r2SCAN gives tetragonal BaNi2As2 (space group I4/mmm) an rms atomic displacement of barium per Cartesian direction at 298 K of 0.104 Å, an rms atomic displacement of nickel per Cartesian direction at 298 K of 0.123 Å and an rms atomic displacement of arsenic per Cartesian direction at 298 K of 0.111 Å.
r2SCAN predicts that X1 phase Y₂SiO₅ has an ε_∞ of 3.51, a phonon contribution to the static permittivity of 9.58, an index of refraction (n) of 1.87, a birefringence Δn of 0.030, an optical reflectivity at photon energies below E_g of 0.092 and an electronic polarizability α_e of 10.9 Å³ per formula unit. As measured, Y2SiO5 (C2/c) has an electronic permittivity of 3.12 (middle principal value, infrared generalized ellipsometry) and a refractive index of 1.785 (single crystal, at 633 nm, printed as n_xy).